Calculated properties

Calculations on Sb2RuAlO6 [C2/m] (at 12 GPa) with DFT-PBEsol yield a unit-cell parameter a of 5.602 Å, a b-axis lattice constant of 5.217 Å, a c lattice constant of 7.440 Å, a density ρ of 7.157 g cm⁻³ and a nearest-neighbor distance averaged over all atoms of 1.911 Å.

Calculations on Ag3In4 [I4/mmm] with DFT (LDA) yield a V/N of 19.9 Å³ per atom.

Calculations on NbWS4 [P-6m2] (+4.5% biaxial strain in the (0001) plane) with PBE+D3(BJ) yield a lowest optical-branch frequency at the BZ center (negative for an imaginary mode) of 24.11 cm-1.

Calculations on rock-salt PbTe [Fm-3m] with DFT (LDA) yield a transverse sound velocity vt of the polycrystalline aggregate of 1.860 km/s and a θD from the mean sound velocity of 193.1 K. As measured, it has a transverse speed of sound of 1610 m/s (rock-salt, ultrasonic) and a Debye temperature of 125 K (cubic, single crystal).

With DFT (LDA), we obtain for SnZnO2 [P4mm] (at 4.5 GPa) a V/N of 13.9 Å³ per atom.

With SevenNet-l3i5 (machine-learned potential), we obtain for MnP-type NiSi [Pnma] (+1.2% biaxial strain in the (001) plane) a V/N of 12.3 Å³ per atom. In the lab, unstrained NiSi (Pnma) shows a volume of 12.09 Å³/atom (diffraction).

With DFT (r2SCAN), we obtain for FePI [Pmn21] a V/N of 18.2 Å³ per atom.

Calculations on LiPtIn2 [Fm-3m] with DFT-PBE yield a formation energy per atom of -0.50 eV atom⁻¹.

With DFT-PBEsol, we obtain for ordered W0.5Mo0.5N [Pmm2] a formation energy per atom of -0.42 eV atom⁻¹.

With SevenNet-0 (machine-learned potential), we obtain for Ca2TiNbO6 [P4/mmm] a lowest optical-branch frequency at the BZ center (negative for an imaginary mode) of -96.69 cm-1.

With DFT-PBE, we obtain for Rb2CoAs2 [Cmcm] a unit-cell parameter a of 6.986 Å, a b-axis lattice constant of 15.25 Å and a c lattice constant of 5.685 Å.

With WC, we obtain for orthorhombic FeS2 (+3% biaxial strain in the (001) plane) (remark: doubtful) a reciprocal of the direction-averaged inverse hole effective mass of 0.892 m_0.

Calculations on HfTa2O6 [P-3m1] with MACE-MPA-0 (machine-learned potential) (remark: doubtful: it relaxed to a cell whose proportions differ from the given one's by over 8%) yield an incompressibility of 293 GPa.

Calculations on rock-salt InN [Fm-3m] with PBEsol+SOC (remark: doubtful) yield a density of states within about 0.2 eV of the Fermi energy of 0.018 states/eV per atom.

With GLLB-SC, we obtain for ordered GaP0.5As0.5 [Cm] (+1.6% uniaxial strain along [001]) an electron band mass of 0.17 m_0.

With DFT (r2SCAN), we obtain for K4ZnAsP [R3m] (-1.5% uniaxial strain along [11-20]) a calculated smallest direct gap of 1.281 eV.

With DFT-PBEsol, we obtain for FeSi-type RuSi (remark: without LO-TO splitting) a highest phonon wavenumber at q = 0 (without LO–TO splitting) of 447 cm-1.

Calculations on LiMg6GaO8 [P4/mmm] (+2% uniaxial strain along [110]) with HSE06@PBE yield a calculated energy gap of 4.04 eV.

Calculations on Lu2ScAlO6 [I4/m] with DFT (r2SCAN) yield a V/N of 11.0 Å³ per atom.

Calculations on alpha-quartz GeO2 [P3221] with DFT-PBE yield a unit-cell parameter a of 5.086 Å, a c lattice constant of 5.787 Å, a density ρ of 4.021 g cm⁻³, a nearest-neighbor distance averaged over all atoms of 1.780 Å and a d_min(Ge–any atom) of 1.780 Å. As measured, GeO2 (P3221) has a = 4.987, c = 5.652 Å (alpha-quartz type, 300 K, diffraction) and a density of 4.228 g/cm³ (hexagonal, α-quartz type).

With PBE0@PBE, we obtain for InGa3Al2N6 [P3m1] (+0.75% biaxial strain in the (0001) plane) a calculated smallest direct gap of 2.856 eV.

Calculations on BaPSe3 [P21/c] (+1.6% uniaxial strain along [001]) with GLLB-SC (remark: doubtful) yield an electron band mass of 1.19 m_0.

Calculations on ordered Sr0.5Ba0.5TiO3 [Fm-3m] with rigid-ion Morse (force field) yield a V/N of 12.5 Å³ per atom.

Calculations on HfSiC2 [R3m] (+1.5% biaxial strain in the (0001) plane) with DFT-PBE yield a V/N of 13.6 Å³ per atom.